Simulation summary

Na₃Li(SO₄)₂·6H₂O (R3c, No. 161); r2SCAN meta-GGA; volume per atom 9.5 Å3/atom
K2AgIn3Se6 (C2/c); r2SCAN meta-GGA; volume per atom 30.6 Å3/atom; vs experiment: volume 29.69 Å³/atom (293 K, diffraction)
Sr(OH)2 (Pnma); rVV10; volume per atom 11.8 Å3/atom
cesium triborate (P2₁2₁2₁, No. 19); vdW-DF3-opt2; volume per atom 13.3 Å3/atom; vs experiment: volume 13.35 Å³/atom (diffraction)